Simulation summary

compound; space group; case; method; remark; result; experiment
W3Pd3SiGe2; P-6; -; PBEsol; doubtful: the cell and its end members may not have kept one structure; energy of mixing from WPdGe and WPdSi in the P-62m structure -12.42 meV/atom; -
CSi3; P3m1; neutral carbon self-interstitial, 36-atom cell, Si-rich; AM05; doubtful: it includes the strain energy of another functional's geometry; formation energy -0.19 eV; -
zincblende GaN; -; (110) face, 11.1 Å film; LDA; doubtful: it includes the strain energy of another functional's geometry; surface energy 2.19 J/m2; -
Zr3Cu4Si2; P-62m; -; PBE; -; density of states within about 0.4 eV of the Fermi level 0.393 states/eV per atom; -
Zr3S4Se2; -; neutral selenium vacancy defect in a sheet, 27-atom cell; PBEsol; -; work function 5.14 eV; -
vanadium tungsten silicide VW2Si6; Immm; -; MACE-MPA-0 (machine-learned potential); -; lowest optical phonon at the zone centre (negative if imaginary) 116.3 cm⁻¹; -
Au-Cu-Sn compound Au2CuSn3; P-3m1; -; PET-OMAD-S (machine-learned potential); without LO-TO splitting; highest zone-center phonon 211 cm-1; -
GeHfO4; Cmmm; -; PET-OMat-S (machine-learned potential); -; volume 11.3 Å³/atom; GeHfO4 (I41/a): volume = 10.34 Å³/atom (diffraction)
hexagonal Li3Sb; P6_3/mmc; neutral oxygen at an interstitial site, 24-atom cell, Sb-rich; r2SCAN; doubtful: it includes the strain energy of another functional's geometry; formation energy -2.29 eV; -
KMgAs; P4/nmm; neutral As vacancy, 24-atom cell; PBE; -; "mean outward shift of the defect site's first shell of neighbours -0.024 Å; largest shift of a host atom 0.074 Å"; -
GeSn3Si2N8; Pm; -; LDA; doubtful: it includes the strain energy of another functional's geometry; energy of mixing from GeSi5N8 and GeSn5N8 in the Pm structure 69.26 meV/atom; -
Zn3Hg5CdMg3S12; P31m; -; PBEsol; -; "hole mass (harmonic mean over directions) 0.293 m_e; energy of mixing from MgCd2ZnS4 and MgHg2ZnS4 in the P3m1 structure 0.073 meV/atom"; -
calcium lead sulfide CaPbS2; R-3m; (11-20) face, 8.1 Å film; HSE06@PBE; -; calculated band gap 2.55 eV; -
ordered Sc0.5In0.5N; R-3m; (11-20) face, 4.9 Å film; PET-OMat-S (machine-learned potential); -; surface energy 2.06 J/m2; -
Ni-Cu compound Ni3Cu; I4/mmm; (100) face, 3.5 Å film; PBE; -; "density of states within about 0.2 eV of the Fermi level 1.567 states/eV per atom; spin polarisation near the Fermi level -75.06 %; largest spin moment on one atom 0.665 μB"; -
RhIrO4; Pmn21; -; PBE; doubtful: it includes the strain energy of another functional's geometry; formation energy -0.78 eV/atom; -